Within SCAN+rVV10, the (010) surface of In2GaP2As (Cm) (10.2 Å film) is found to have a calculated band gap of 1.23 eV.

Within BLYP, the point defect Fe(Au) (4-fold site) in Ni3Au3Te8 (R-3m) (1-in-6 replacement) (remark: doubtful: it includes the strain energy of another functional's geometry) is found to have a substitution energy of -0.04 eV.

A (010) film of HfZr3Nb (about 14 Å thick (on the ordered crystal's own axes), with Ta for the outermost Zr) was studied in HSE03, where its work function equals 4.07 eV.

The (001) surface of TiNb4C4 (I4/m) (8.9 Å film) was studied in r2SCAN, where its work function equals 3.73 eV.

the V2Mo5(001) surface (C2/m) (film thickness 13.6 Å) was studied in vdW-DF3-opt1, where its density of states within about 0.2 eV of the Fermi level equals 0.715 states/eV per atom.

Within SCAN+rVV10, the point defect Sn(In) (site 4 of 6) in In3GaSe2S2 (P3m1) (1-in-18 replacement) (remark: doubtful: it includes the strain energy of another functional's geometry) is found to have a substitution energy of 1.61 eV.

C14 Laves phase KAg2 was studied in vdW-DF3-opt2 (remark: doubtful: it includes the strain energy of another functional's geometry), where its formation energy equals -0.02 eV/atom.

Within r2SCAN, SrCuScN (P4/nmm) is found to have a volume of 19.7 Å³/atom.

Within PBEsol, Zr3Ir2RhIn3 (P-62m) is found to have a volume of 18.4 Å³/atom.

The neutral point defect Cu(Y) in Y2Ni3Cu (P6_3/mmc) (supercell size: 36 atoms) was studied in LDA, where its density of states within about 0.4 eV of the Fermi level equals 0.614 states/eV per atom.

Within SevenNet-l3i5 (machine-learned potential), the Ga3AlAs2Sb2(010) surface (Cm) (film thickness 10.5 Å) is found to have a surface energy of 0.46 J/m2.

Hf3Ni2Si4 (C2/m) was studied in PET-OMat-S (machine-learned potential), where its shear modulus (Hill average) equals 83.08 GPa, its Young's modulus (Hill average) equals 213.7 GPa, its Poisson's ratio (Hill average) equals 0.286, its longitudinal speed of sound in a polycrystal equals 5.444 km/s, its transverse speed of sound in a polycrystal equals 2.981 km/s and its elastic Debye temperature equals 400.3 K.

Within PBEsol, MgGaAlSeS2Te (P1) is found to have a shear modulus (Hill average) of 18.87 GPa, a Young's modulus (Hill average) of 48.40 GPa, a highest zone-centre vibration of the computed cell of 430.0 cm⁻¹, an energy of mixing from MgGaAlSe3Te and MgGaAlS3Te in the P1 structure of 1.395 meV/atom, a Poisson's ratio (Hill average) of 0.283 and a longitudinal speed of sound in a polycrystal of 4.092 km/s.

The neutral point defect V(Ni) in Ti2CoNi2Si10 (R-3m) (supercell size: 45 atoms) was studied in GAM, where its density of states within about 0.4 eV of the Fermi level equals 0.334 states/eV per atom.

Within SCAN, SrPb3O4 (Pm-3m) is found to have a formation energy of -1.53 eV/atom.

Within PBEsol, Ti2Ga (Cmcm) is found to have a density of states within about 0.2 eV of the Fermi level of 1.010 states/eV per atom.

Within PBEsol+DMFT, Nb2GaB (P6_3/mmc) is found to have a largest lasting moment of a d shell in the paramagnet of 0.047 μB, a largest instantaneous moment of a d shell of 1.700 μB and a mass enhancement of the quasiparticles of 1.079.

the Zr4AgZn(110) surface (P4/mmm) (film thickness 4.6 Å) was studied in HSE06, where its work function equals 3.98 eV.

Pt substituting for Ir (4-fold site) in Mg2Ir5AlB2 (P4/mbm) (1 in 20) was studied in mBEEF, where its density of states within about 0.4 eV of the Fermi level equals 0.262 states/eV per atom.

Within rVV10, the neutral point defect V(Cl) (site 1 of 3) in MoOCl3 (C2) (supercell size: 30 atoms) is found to have a net spin moment of the cell of 7 μB and a largest spin moment on one atom of 0.642 μB.

KLi2LuSb2 (P-3m1) was studied in HSE06, where its formation energy equals -0.86 eV/atom.

The (001) surface of LaNiAu2 (Cmcm) (15.0 Å film) was studied in r2SCAN, where its density of states within about 0.2 eV of the Fermi level equals 0.463 states/eV per atom.

Within r²SCAN+rVV10, the neutral point defect V(Pd) in Ti4Co3Pd (R-3m) (32 atoms per supercell, pure elements as reference) is found to have a formation energy of 1.75 eV.

A sheet of W2S3Te (P2/m) (2 layers) was studied in rev-vdW-DF2, where its ionization energy equals 5.58 eV.

Within HSE12, WP2 (Cmc21) is found to have a density of states within about 0.4 eV of the Fermi level of 0.110 states/eV per atom.

the MnCo5Ga2(100) surface (I4/mmm) (film thickness 8.0 Å) was studied in HISS, where its calculated band gap equals 0.00 eV.

the Fe3Al2Si(10-10) surface (P6_3/mmc) (film thickness 4.1 Å) was studied in LDA, where its density of states within about 0.2 eV of the Fermi level equals 1.228 states/eV per atom, its spin polarisation near the Fermi level equals -50.91 % and its largest spin moment on one atom equals 2.130 μB.

Within HSE06, the point defect Si(W) in sanmartinite (ZnWO4) (1-in-4 replacement) is found to have a calculated gap between filled and empty levels of 2.361 eV, a net spin moment of the cell of 2 μB and a largest spin moment on one atom of 0.720 μB.

Within HSE06, Zr6In2N (Fm-3m) is found to have a density of states within about 0.4 eV of the Fermi level of 0.803 states/eV per atom.

The (010) surface of Cs2Cd2SPo2 (C2/m) (4.7 Å film) was studied in r2SCAN, where its calculated smallest direct gap equals 2.188 eV.

Zn substituting for Mg in Mg3Y3PtPd2 (P31m) (1 in 9) was studied in HSE06, where its substitution energy equals -0.10 eV.

MoB (Pnma) was studied in HSE06, where its volume equals 10.2 Å³/atom. In experiments on MoB (I41/amd), the volume is 10.23 Å³/atom (diffraction).